DFT results

Within r²SCAN, monoclinic Ba$_4$NiAu in C2/c is found to have a cell volume per atom of 41 A^3/atom.
Within r²SCAN, orthorhombic ZnIn$_2$GaSn$_2$ in Ibam is found to have a cell volume per atom of 25 A^3/atom.
orthorhombic La$_6$AgIn$_5$ in Cmmm was studied in r²SCAN, where its cell volume per atom equals 31 A^3/atom.
HfZrNi2Ge4 in P4mm was studied in r²SCAN, where its cell volume per atom equals 16 A^3/atom.
RbTaN2 in I-42d was studied in r²SCAN, where its cell volume per atom equals 20 A^3/atom.
Within r²SCAN, tetragonal Ca$_2$Ni$_4$GaP$_3$ in P$\bar{4}$m2 is found to have a cell volume per atom of 15 A^3/atom.
rhombohedral Sr$_3$Ag$_2$ in R$\bar{3}$ was studied in r²SCAN, where its cell volume per atom equals 36 A^3/atom. Measurements on it find a volume of 35.54 Å³/atom (diffraction).
Within r²SCAN, monoclinic YScAu$_2$Sn$_2$ in Pm is found to have a cell volume per atom of 24 A^3/atom.
Within r²SCAN, orthorhombic TiMn$_5$Co$_6$ in Immm is found to have a cell volume per atom of 12 A^3/atom.
hexagonal HfNiP in P$\bar{6}$m2 was studied in r²SCAN, where its cell volume per atom equals 14 A^3/atom.
Within r2SCAN+rVV10, monoclinic PdHfSe$_2$ in P2$_1$/c is found to have a cell volume per atom of 23 A^3/atom.
Within r²SCAN, WMn3Pd12 in P4/mmm is found to have a cell volume per atom of 15 A^3/atom.
CaLaAl in C2/m was studied in r²SCAN, where its cell volume per atom equals 31 A^3/atom.
monoclinic Ca(O$_2$)Br in C2/m was studied in r²SCAN, where its cell volume per atom equals 20 A^3/atom.
monoclinic Pd$_5$Se in C2/m was studied in r²SCAN, where its cell volume per atom equals 15 A^3/atom.
Within r²SCAN, tetragonal Tl$_2$SeCl$_2$F$_4$ in I4/mmm is found to have a cell volume per atom of 21 A^3/atom.